{"compound": "Li2CuSbS4", "space_group": "Pc", "method": "DFT (r2SCAN)", "lattice constant a [Å]": 6.374, "lattice constant b [Å]": 6.694, "lattice constant c [Å]": 10.10, "density [g/cm³]": 3.240, "mean distance to the nearest neighbour [Å]": 2.335, "β of the conventional cell [°]": 128.9}
{"compound": "COS (carbonyl sulfide)", "space_group": "R3m", "experiment": "a = 6.21, c = 5.87 Å (F0_2, below 135 K)", "method": "HSE06+D3", "lattice constant a [Å]": 6.355, "lattice constant c [Å]": 5.883, "density [g/cm³]": 1.454, "mean distance to the nearest neighbour [Å]": 1.290, "shortest distance from S to its first shell of neighbours [Å]": 1.547, "longest distance from S to its first shell of neighbours [Å]": 1.547}
{"compound": "ScCr2AlO6", "space_group": "R3", "system": "[0001] axis strained uniaxially by -0.8%", "method": "DFT (PBEsol)", "lattice constant a [Å]": 5.012, "lattice constant c [Å]": 13.44, "density [g/cm³]": 4.634, "mean distance to the nearest neighbour [Å]": 1.935, "shortest distance from Sc to its first shell of neighbours [Å]": 2.023, "longest distance from Sc to its first shell of neighbours [Å]": 2.189}
{"compound": "Sr3Sc2O7", "space_group": "I4/mmm", "method": "DFT (r2SCAN)", "lattice constant a [Å]": 4.101, "lattice constant c [Å]": 20.80, "density [g/cm³]": 4.412, "mean distance to the nearest neighbour [Å]": 2.192, "shortest distance from O to its first shell of neighbours [Å]": 2.051, "longest distance from O to its first shell of neighbours [Å]": 2.096}
{"compound": "H4MnAs3NS6", "space_group": "R3", "system": "biaxial ε∥ = +2.25%, (0001) plane", "experiment": "unstrained H4MnAs3NS6 (R3): a = 9.187, c = 10.854 Å (93 K, diffraction)", "method": "hybrid DFT (HSE06)", "lattice constant a [Å]": 9.490, "lattice constant c [Å]": 11.22, "density [g/cm³]": 2.791, "mean distance to the nearest neighbour [Å]": 1.847, "shortest distance from As to its first shell of neighbours [Å]": 2.181, "longest distance from As to its first shell of neighbours [Å]": 2.324}
{"compound": "Be2HgZn2Se5", "space_group": "R3m", "method": "DFT (r2SCAN)", "lattice constant a [Å]": 3.919, "lattice constant c [Å]": 48.99, "density [g/cm³]": 5.689, "mean distance to the nearest neighbour [Å]": 2.353, "shortest distance from Hg to its first shell of neighbours [Å]": 2.599, "longest distance from Hg to its first shell of neighbours [Å]": 2.617}
{"compound": "C6H3I2NO3", "space_group": "P-1", "experiment": "a = 7.975, b = 8.095, c = 8.139 Å (single crystal, 120 K, single-crystal X-ray diffraction, on the paper's own axes)", "method": "HSE06+D3", "lattice constant a [Å]": 8.113, "lattice constant b [Å]": 8.239, "lattice constant c [Å]": 8.351, "density [g/cm³]": 2.861, "mean distance to the nearest neighbour [Å]": 1.305}
{"compound": "Rb2Li2ZrS4", "space_group": "P2", "system": "C222 order with 100% unlike pairs", "method": "DFT (PBEsol)", "lattice constant a [Å]": 6.002, "lattice constant b [Å]": 5.979, "lattice constant c [Å]": 7.226, "density [g/cm³]": 2.845, "mean distance to the nearest neighbour [Å]": 2.660}
{"compound": "HfZrTi2Nb4Ge4", "space_group": "Amm2", "system": "pressure: 16 GPa", "method": "DFT (r2SCAN)", "lattice constant a [Å]": 5.226, "lattice constant b [Å]": 5.238, "lattice constant c [Å]": 14.23, "density [g/cm³]": 8.758, "mean distance to the nearest neighbour [Å]": 2.608, "shortest distance from Zr to its first shell of neighbours [Å]": 2.597}
{"compound": "Nb3Si5C8", "space_group": "P3m1", "system": "pressure: 2 GPa", "method": "DFT (r2SCAN)", "lattice constant a [Å]": 3.173, "lattice constant c [Å]": 21.52, "density [g/cm³]": 4.560, "mean distance to the nearest neighbour [Å]": 1.931, "shortest distance from Nb to its first shell of neighbours [Å]": 2.024, "longest distance from Nb to its first shell of neighbours [Å]": 2.205}
{"compound": "Hf3RuRh2", "space_group": "P4/mmm", "system": "pressure: 12 GPa", "method": "DFT (r2SCAN)", "lattice constant a [Å]": 3.212, "lattice constant c [Å]": 9.370, "density [g/cm³]": 14.47, "mean distance to the nearest neighbour [Å]": 2.753, "shortest distance from Ru to its first shell of neighbours [Å]": 2.757, "longest distance from Ru to its first shell of neighbours [Å]": 2.757}
{"compound": "Mg3P2O8", "space_group": "Cmce", "experiment": "Mg3P2O8 (farringtonite, P21/c): density = 2.74 g/cm³ (measured specific gravity)", "method": "DFT (r2SCAN)", "lattice constant a [Å]": 5.884, "lattice constant b [Å]": 10.90, "lattice constant c [Å]": 7.913, "density [g/cm³]": 3.438, "mean distance to the nearest neighbour [Å]": 1.650, "shortest distance from P to its first shell of neighbours [Å]": 1.534}
{"compound": "CoCuAl", "space_group": "I4mm", "system": "pressure: 8 GPa", "method": "DFT (r2SCAN)", "lattice constant a [Å]": 2.801, "lattice constant c [Å]": 8.482, "density [g/cm³]": 7.457, "mean distance to the nearest neighbour [Å]": 2.403, "mean distance from the Al site to its 14 nearest neighbours [Å]": 2.593}
{"compound": "CaIrO3-type alumina", "system": "pressure: 1.5 GPa", "experiment": "Al2O3 (sapphire, R-3c) at ambient pressure: density = 3.98 g/cm³ (293 K)", "method": "hybrid DFT (HSE06)", "lattice constant a [Å]": 2.642, "lattice constant b [Å]": 8.820, "lattice constant c [Å]": 6.932, "density [g/cm³]": 4.193, "mean distance to the nearest neighbour [Å]": 1.857, "shortest distance from Al to its first shell of neighbours [Å]": 1.856}
{"compound": "NaBiS2 (sodium bismuth sulfide)", "space_group": "I41/amd", "system": "[110] axis strained uniaxially by -0.5%", "method": "DFT (PBEsol)", "lattice constant a [Å]": 5.618, "lattice constant c [Å]": 11.62, "density [g/cm³]": 5.361, "mean distance to the nearest neighbour [Å]": 2.800, "shortest distance from S to its first shell of neighbours [Å]": 2.797, "longest distance from S to its first shell of neighbours [Å]": 3.015}
{"compound": "RuIr", "space_group": "Pmma", "method": "DFT (r2SCAN)", "lattice constant a [Å]": 4.329, "lattice constant b [Å]": 2.721, "lattice constant c [Å]": 4.726, "density [g/cm³]": 17.50, "mean distance to the nearest neighbour [Å]": 2.672}